Q: What does SCAN give for rock salt hafnium(III) nitride (#225)?
A: The volume is 11 Å³ per atom.
When HfN (Fm-3m) is measured, the volume is 11.53 Å³/atom (diffraction).

Task: estimate the GFN1-xTB (tight binding) result for Ge3C (P3m1) (-1.6% biaxial strain in the (0001) plane).
Answer: volume 18 Å³ per atom

Task: estimate the r2SCAN result for NbAl₂ (#139).
Answer: volume 16 Å³ per atom

Q: What does LDA give for ordered Mg₀.₃₇₅Zn₀.₆₂₅S (#6) (-2% (100) biaxial strain)?
A: The volume is 19 Å³ per atom.

Q: What does r2SCAN give for TiIrCo₂ (#123)?
A: The volume is 12 Å³ per atom.

Q: What does r2SCAN give for calcium carbonate (CaCO₃) (#62) (+1.6% (001) biaxial strain)?
A: The volume is 13 Å³ per atom.
When unstrained CaCO3 (Pnma) is measured, the volume is 12.52 Å³/atom (diffraction).

Task: estimate the MACE-MPA-0 (machine-learned potential) result for SrAl₂HfO₆ (#123).
Answer: volume 10 Å³ per atom

Task: estimate the MACE-MPA-0 (machine-learned potential) result for Mn2SeTe (R-3m).
Answer: volume 22 Å³ per atom

Task: estimate the PET-MAD-S 1.6 (machine-learned potential) result for GaAlNP (#25) (+0.5% (001) biaxial strain).
Answer: volume 15 Å³ per atom

Task: estimate the PBEsol result for Si3Ge5 (Pmm2).
Answer: volume 22 Å³ per atom

Task: estimate the PET-OMat-S (machine-learned potential) result for Ti3SnO8 (C2/m) (-1.2% biaxial strain in the (001) plane).
Answer: volume 11 Å³ per atom

Task: estimate the PBEsol result for Cs₂HgS₂ (#55).
Answer: volume 36 Å³ per atom

Q: What does MACE-MPA-0+D3(BJ) (machine-learned potential) give for pyrochlore indium digermanate (at 6 GPa)?
A: The volume is 10 Å³ per atom.
As measured, In2Ge2O7 (C2/m) at ambient pressure has a volume of 12.54 Å³/atom (diffraction).

Q: What does PBE give for FeSi-type manganese silicide (+0.5% (001) biaxial strain)?
A: The volume is 12 Å³ per atom.
Experiment gives unstrained MnSi (P213) a volume of 11.84 Å³/atom (diffraction).

Q: What does RPBE give for Co₃NiC₂ (#6) (-1.2% (001) biaxial strain)?
A: The volume is 9 Å³ per atom.

Q: What does MACE-MPA-0 (machine-learned potential) give for YLuAl2O6 (P-3m1) (-1.2% biaxial strain in the (0001) plane)?
A: The volume is 12 Å³ per atom.